Calculated properties

With PBE+D3(BJ), we obtain for S4 V1 W1 (P-6m2, hexagonal) (under 1 GPa pressure) a net magnetization of 0.1 μB/atom.

Calculations on Al2 Ru1 (Fddd, orthorhombic) (+2% [100] uniaxial strain) with DFT-r2SCAN yield a wavenumber of the lowest-lying optical phonon at the Brillouin zone centre (negative if imaginary) of 122.0 cm-1.

Calculations on a sheet of GeSSe (+3% biaxial strain in its plane) with DFT-HSE06 yield a calculated band-gap energy of 1.0 eV.

Calculations on O8 Pb5 Zn3 (P4mm, tetragonal) with MACE-MPA-0+D3(BJ) (machine-learned potential) yield a ΔH_f of -1.2 eV atom⁻¹.

Calculations on a two-dimensional (2D) nanosheet of Nb1 Se2 Sn1 Te2 with DFT-PBE (remark: doubtful) yield a work function of 4.9 eV.

With PW91, we obtain for a two-dimensional (2D) nanosheet of Cl1 Fe1 O1 a density of states within about 0.2 eV of the Fermi energy of 1.111 states/eV per atom, a spin polarization near the Fermi level of -43.88 % and a largest local spin magnetic moment μ_spin of 3.307 μB.

Calculations on Re2 Ta1 Ti1 (Pmmm, orthorhombic) (+1% biaxial strain parallel to (010)) with DFT-PBE yield a calculated band-gap energy of 0.0 eV.

Calculations on matlockite-type BaFBr (+1.2% [110] uniaxial strain) with DFT-PBEsol yield a mean atomic volume of 25 Å^3/atom. When unstrained BaFBr (P4/nmm) is measured, the volume is 25.20 Å³/atom (diffraction).

With DFT-PBE, we obtain for As1 Ca1 Na1 O4 (Pnma, orthorhombic) a mean atomic volume of 15 Å^3/atom. When it is measured, the volume is 14.32 Å³/atom (173 K, diffraction).

Calculations on SnBeSe2 (R-3m) with DFT-PBEsol yield a wavenumber of the lowest-lying optical phonon at the Brillouin zone centre (negative if imaginary) of -103.0 cm-1.

With DFT-PBEsol, we obtain for La1 Te3 Y1 (P3m1, trigonal) a calculated band-gap energy of 0.7 eV.

Calculations on As1 B6 (R-3m, rhombohedral) with DFT-PBE yield a mean atomic volume of 9 Å^3/atom.

With HSE06@PBE, we obtain for K2 S3 (Cmc21, orthorhombic) (+1.5% biaxial strain parallel to (001)) a calculated band-gap energy of 2.3 eV.

Calculations on O1 Se1 Zr1 (F-43m, cubic) with rSCAN yield a ΔH_f of -1.7 eV atom⁻¹.

With PET-OMAD-S (machine-learned potential), we obtain for H4 N2 Se1 Zn1 (P21, monoclinic) (in the unit cell of ZnN2H4Te) (remark: without LO-TO splitting) a highest phonon wavenumber at q = 0 (without LO–TO splitting) of 3347 cm-1.

With DFT-PBE, we obtain for ordered In0.5Al0.5N (P3m1, trigonal) (-1% biaxial strain parallel to (11-20)) a mean atomic volume of 13 Å^3/atom.

With MACE-MPA-0 (machine-learned potential), we obtain for CaAlGe (P-6m2) a mean atomic volume of 23 Å^3/atom.

Calculations on rhombohedral Al4C3 with PET-MAD-S 1.6+D3(BJ) (machine-learned potential) (remark: without LO-TO splitting) yield a highest phonon wavenumber at q = 0 (without LO–TO splitting) of 884 cm-1. When it is measured, the highest zone-centre phonon is 864 cm⁻¹ (the highest of six Raman-active modes, at room temperature, by Raman spectroscopy, on a powder).

Calculations on Sn2GeSi2 (R3m) (-1% biaxial strain in the (0001) plane) with LAK yield a density of states within about 0.2 eV of the Fermi energy of 0.012 states/eV per atom.

With optB88-vdW, we obtain for Ca1 P2 Pd2 (I4/mmm, tetragonal) a mean atomic volume of 17 Å^3/atom.

With DFT (LDA), we obtain for Ba2 O9 Sr1 Ti3 (P4mm, tetragonal) a ΔH_f of -3.6 eV atom⁻¹.

Calculations on Ag9 Au1 Bi1 In1 (P3m1, trigonal) with PET-OMAD-S (machine-learned potential) yield a wavenumber of the lowest-lying optical phonon at the Brillouin zone centre (negative if imaginary) of 51.34 cm-1.

With DFT-PBE, we obtain for Cd1 Ge1 La1 (P-6m2, hexagonal) a density of states within about 0.2 eV of the Fermi energy of 0.642 states/eV per atom and an avg. Fermi velocity v_F of 3.867 10⁵ m/s.

Calculations on a two-dimensional (2D) nanosheet of Hf1 S1 Se3 Sn1 (in-plane ε_xx = ε_yy = +1.5%) with DFT-r2SCAN yield a calculated direct gap E_g,dir of 0.872 eV.